Calculated properties

We ran HSE06 on Sc₂Ga₄O₉ [C2/m] and found that its ΔHf is -2.55 eV/atom. When SiAs2 (Pbam) is measured, the formation enthalpy is -11.1 kJ/mol, or -0.03835 eV/atom (298 K, direct synthesis drop calorimetry). We ran r²SCAN on orthorhombic SiAs₂ [Pbam] and found that its ΔHf is -0.11 eV/atom.